Simulation summary

Compound, Space group, expt., Functional, Remark, Calculated band gap [eV]
Na2PtH4, P4/mmm, -, r2SCAN, -, 0.17
Al₂Mg₂Se₅, "C2, No. 5", -, r²SCAN+rVV10, -, 2.80
CdIn2S4, Fd-3m, band gap 2.3 eV (spinel), PBE, -, 1.04
Lu3Ir2Ge3, Cmcm, -, r2SCAN, -, 0.00
GaNb₂Ni₃, "P6₃/mmc, No. 194", -, PBE, -, 0.00
F₅Nb, "C2/c, No. 15", -, r2SCAN, -, 5.40
Ca₂O₆WZn, "R3, No. 146", -, HSE06, -, 4.95
cubic GeMg₂, -, band gap 0.57 eV (optical indirect gap), HSEsol, -, 0.47
BaCoON, P31, -, r²SCAN+rVV10, -, 0.62
Ba₄OTe₃, "P4/nmm, No. 129", -, HSE06, -, 2.44
CuNi₂O₃, "Immm, No. 71", -, r²SCAN+U, -, 0.00
B₄IrW₄, "C2/m, No. 12", -, r2SCAN, -, 0.00
NaNiO2, Cmcm, -, r²SCAN+U, -, 0.79
Au₂Sr, "P6/mmm, No. 191", -, PBE, -, 0.00
CsGaSe2, C2/c, -, HSE06, -, 3.51
Cl₆HoNa₃, "P2₁/c, No. 14", -, r²SCAN+rVV10, 4f levels left out, 5.97